Computed values

With r2SCAN+SOC, we obtain for LuAuSi(11-20) surface [#187] (8.5 Å slab) (remark: doubtful: it includes the strain energy of another functional's geometry) an E_surf of 1.59 J/m².

Calculations on TiAl2Cl8 [#15] with HLE16 yield a maximum spin magnetic moment on a single atom of 1.839 Bohr magnetons.

With r2SCAN, we obtain for La2InGa(110) surface [#225] (13.5 Å slab) a WF of 3.12 eV.

Calculations on LN-type zinc tin trioxide with DD-r2SCANH yield a calculated Eg of 3.85 eV. As measured, it has a band gap of 3.4 eV.

With r2SCAN, we obtain for iridium substituting for platinum in L12 PtNi3 [#221] (1-in-8 replacement) (remark: doubtful: the cells may be in different spin or electronic states, so their differences needn't come from the stated change) an energy of substitution of 0.42 eV.

Calculations on Mn3Ge [#194] with HSE06 yield an electronic DOS in a window of about ±0.4 eV centered on the Fermi energy of 0.511 states/eV per atom, a spin polarization around the Fermi energy of -54.86 % and a maximum spin magnetic moment on a single atom of 4.265 Bohr magnetons. In the lab, Mn3Ge (P63/mmc) shows an ordered moment of 2.2 μB (for Mn, give or take 0.1, at 10 K, by polarised neutron diffraction, on a single crystal).

Calculations on Fe4Pt2Ni [#107] with PBEsol yield a cell length a of 2.799 Å, a unit-cell parameter c of 21.86 Å, a density of 13.04 g/cm3, a nearest-neighbor distance averaged over all atoms of 2.460 Å and an avg. distance from Ni to its 13 NNs of 2.605 Å.

With HSE06, we obtain for titanium substituting for lithium (site 2 of 2) in Föppl-structure dilithium peroxide (1-in-16 replacement) a calculated largest energy gap near the Fermi level of 1.726 eV, a calculated HOMO-LUMO gap of 1.132 eV, a total magnetic moment per cell of 3 Bohr magnetons and a maximum spin magnetic moment on a single atom of 0.443 Bohr magnetons. As measured, undoped LiO (P63/mmc) has an optical gap of 3.0 eV (powder, 295 K, UV/Vis diffuse reflectance).

With PBEsol, we obtain for ZrTa2Si2 [#127] a lowest optical phonon frequency at Γ (imaginary shown as negative) of 101.7 cm^-1.

Calculations on Cu2ZnIn2Se5 [#8] with MACE-MPA-0 (machine-learned potential) yield a ΔHf of -0.50 eV atom⁻¹.

Calculations on CuNiSbS3(001) surface [#19] (12.1 Å slab) with HISS yield a calculated minimum vertical band gap of 2.359 eV.

Calculations on MgPd6Zn5(010) surface [#65] (6.1 Å slab) with r2SCAN yield a WF of 4.51 eV.

Calculations on TiPd4Au3 [#139] with HSE03 yield an electronic DOS in a window of about ±0.4 eV centered on the Fermi energy of 0.411 states/eV per atom.

With PBEsol, we obtain for Ir6Zn5Ge(010) surface [#65] (12.7 Å slab) an E_surf of 2.07 J/m².

Calculations on an isolated sheet of Ga2SeS [#160] (2L) with LDA (remark: doubtful) yield a VBM depth below vacuum of 5.61 eV.

Calculations on a (110)-oriented surface of cesium hexafluorotitanate(IV) [#225] (9.5 Å slab) with PBEsol yield an electron affinity of 3.40 eV.